Computed values

orthorhombic Ba$_{2}$GdInSe$_{5}$ [Cmc2$_{1}$, No. 36]
functional: DFT (PBEsol)
lattice constant a: 4.260 Å
lattice constant b: 18.653 Å
lattice constant c: 13.150 Å
measured: a = 4.269, b = 18.79, c = 13.269 Å (153 K, diffraction, on the paper's own axes)

cubic LuIr$_{2}$ [Fd$\bar{3}$m, No. 227]
functional: B3LYP
formation energy: -0.97 eV/atom

wolframite-type MgWO4 [P2/c]
functional: DFT (r2SCAN)
computed band gap: 3.78 eV
measured: band gap = 4.06 eV (wolframite, monoclinic)

Nb5Ga3 [I4/mcm]
functional: DFT (r2SCAN)
cohesive energy: 5.48 eV per atom

CdI2-type manganese(II) iodide, cell and atomic positions from r²SCAN+U+rVV10
functional: r²SCAN+U+rVV10 with independent particles and HSE06's gap, where absorption reaches 1 per μm
remark: by direct transitions alone, 0.74 eV above the indirect gap
computed optical gap: 4.00 eV
measured: MnI2 (P-3m1): band gap = 4.4 eV (film, 1 layer, scanning tunnelling microscopy and spectroscopy)

wurtzite beryllium oxide
functional: rev-vdW-DF2
lattice constant a: 2.705 Å
lattice constant c: 4.395 Å
measured: a = 2.698, c = 4.377 Å (alpha, 298 K)

Heusler Rh$_{2}$MnGe [Fm$\bar{3}$m, No. 225]
functional: MACE-MPA-0 (a learned potential that was trained on PBE), at its own relaxed structure and not DFT's
volume: 14.1 Å³/atom

pyrite-type ruthenium diselenide
functional: optB86b-vdW
volume: 17.8 Å³/atom
measured: volume = 17.42 Å³/atom (diffraction)

monoclinic phosphorus pentaselenide [P2$_{1}$/c, No. 14], structure relaxed with r2SCAN+rVV10
functional: G0W0@HSE06
computed least direct gap: 2.60 eV

monazite neodymium phosphate
functional: HSE06+D3
remark: 4f levels left out
computed least direct gap: 7.66 eV

trigonal CaZn$_{2}$P$_{2}$ [P$\bar{3}$m1, No. 164]
functional: hybrid DFT (HSE06)
computed least direct gap: 1.88 eV

chalcopyrite zinc tin arsenide, structure relaxed with r2SCAN+rVV10
functional: PBEsol-1/2
computed band gap: 0.73 eV
measured: band gap = 0.73 eV (chalcopyrite, at Γ)

defect chalcopyrite mercury gallium selenide
functional: r²SCAN0
formation energy: -0.69 eV/atom

monoclinic gallium tribromide [P2$_{1}$/c, No. 14]
functional: vdW-DF-cx
computed band gap: 3.06 eV

scheelite-type lead tungstate
functional: RPBE
remark: of the electrons alone, at long wavelengths
refractive index: 2.12
birefringence: 0.0624
measured: refractive index = 2.36 (scheelite, single crystal, at 420 nm, higher of two principal indices), size of the birefringence = 0.08 (stolzite, at 589 nm)

β-dimolybdenum nitride
functional: rVV10
formation energy: -0.26 eV/atom
measured: formation enthalpy = -81.89 kJ/mol (powder, 298 K, combustion calorimetry)